First-principles data

Calculations on trigonal ordered ZnTe0.8Se0.2 in P3m1 with r2SCAN+rVV10 yield a volume of 27.0 Å³ per atom.
Calculations on monoclinic CaAl2GeO6 in P21/c with DFT (r2SCAN) yield a volume of 11.0 Å³ per atom.
With r2SCAN+U, we obtain for HgNi3O2(TeO3)2 in R-3m a volume of 13.3 Å³ per atom.
With DFT (r2SCAN), we obtain for Bi2SeS2 in Pnma a volume of 27.9 Å³ per atom.
Calculations on ThRhPd2 in Pmma (no spin) with r2SCAN+rVV10 yield a volume of 17.8 Å³ per atom.
Calculations on tetragonal YOs2Ge2 in I4/mmm with DFT (r2SCAN) yield a volume of 17.7 Å³ per atom.
With optB86b-vdW, we obtain for NaPt2S3 in R-3m a volume of 20.4 Å³ per atom.
With DFT (r2SCAN), we obtain for Ca4GeSi in Cmmm a volume of 35.5 Å³ per atom.
With DFT (r2SCAN), we obtain for tetragonal ScSbTe in P4/nmm a volume of 25.6 Å³ per atom.
Calculations on rhombohedral VW2B6 in R-3m with r2SCAN+rVV10 yield a volume of 8.6 Å³ per atom.
With hybrid DFT (HSE06), we obtain for orthorhombic Na2CuVO4 in Pmn21 a volume of 13.6 Å³ per atom.
With DFT (r2SCAN), we obtain for hexagonal YGa2 in P6/mmm a volume of 20.8 Å³ per atom. Experiment gives it a volume of 21.10 Å³/atom (diffraction).
With hybrid DFT (HSE06), we obtain for tetragonal LaPaO4 in P4/mmm a volume of 13.8 Å³ per atom.
Calculations on Cu2MnF6 in C2/m with r2SCANh yield a volume of 12.6 Å³ per atom.
Calculations on BeMoN2 in P63mc with r2SCAN+rVV10 yield a volume of 8.8 Å³ per atom.
Calculations on monoclinic Cs2BaPbF6 in P21/c with r2SCAN+rVV10 yield a volume of 22.9 Å³ per atom.
With DFT (r2SCAN), we obtain for Hf2BTe in P63/mmc a volume of 18.6 Å³ per atom.
Calculations on tetragonal Sr4Sn3O10 in I4/mmm with DFT (r2SCAN) yield a volume of 14.0 Å³ per atom.
Calculations on orthorhombic indium(III) iodide in Fddd with DFT (r2SCAN) yield a volume of 41.5 Å³ per atom.
Calculations on tetragonal Fe5Co4Al in P4/mmm with DFT (r2SCAN) yield a volume of 11.4 Å³ per atom.
Calculations on tetragonal Mg4SbBr5 in I41/amd with r2SCAN+rVV10 yield a volume of 26.4 Å³ per atom.
Calculations on triclinic Cu3Ta7O19 in P-1 with r2SCAN+U yield a volume of 11.8 Å³ per atom.
With DFT (r2SCAN), we obtain for tetragonal ordered Ta0.5Nb0.5C in P4/mmm a volume of 11.2 Å³ per atom.
With DFT (LDA), we obtain for cubic strontium molybdate(IV) in Pm-3m a volume of 12.0 Å³ per atom.